ordered W0.5Mo0.5Al in P4mm, no. 99; DFT-PBEsol; minimum optical phonon frequency ω_min at the Γ point (imaginary modes negative): 176.7 cm^-1
Sn3GeSi2 in Cm, no. 8, Pb on the Sn site (site 2 of 6), 1 out of 18; DFT-HSE06; theoretical maximum bandgap in the neighbourhood of the Fermi energy: 0.515 eV; theoretical energy gap between occupied and unoccupied states: 0.515 eV
NaLiB12C2 in Pm; evGW0@r²SCAN; theoretical band gap: 2.71 eV
Ti2Sn in P6_3/mmc, no. 194, Y on the Sn site, 1 out of 12; DFT-PBEsol; ΔE_sub: 2.81 eV
CuHfNS in R-3m, (11-20) surface, 9.0 Å film; HSE12; theoretical band gap: 2.28 eV
gamma-zirconium monohydride(101), 5.4 Å slab; DFT-PBEsol; near-Fermi-level density of states (DOS, window half-width ≈ 0.2 eV): 1.023 states/eV per atom
C15 TiCo2, Sc on the Co site, 1 out of 16; DFT (LDA); near-Fermi-level density of states (DOS, window half-width ≈ 0.4 eV): 1.436 states/eV per atom
PbSnO3 (lead metastannate) in C2/m, no. 12, (100) slab, 6.3 Å slab; DFT (LDA); theoretical band gap: 2.55 eV; vs lab value: bulk PbSnO3 (Fd-3m): band gap 2.8 eV (powder, UV-vis diffuse reflectance)
Cr23C6 in Fm-3m, no. 225, N on the C site, 1 out of 6; DFT-r2SCAN; ΔE_sub: -0.24 eV
Pt2Pd2Sn in C2/m, no. 12; r²SCAN+SOC; near-Fermi-level density of states (DOS, window half-width ≈ 0.2 eV): 0.555 states/eV per atom
PdAu2Al6 in C2/m; DFT (LDA); near-Fermi-level density of states (DOS, window half-width ≈ 0.4 eV): 0.329 states/eV per atom
ScPdCuNi3 in R3m; PET-OMat-S (machine-learned potential); transverse acoustic velocity vT in polycrystalline form: 2.934 km s⁻¹; θD from elastic constants: 413.8 K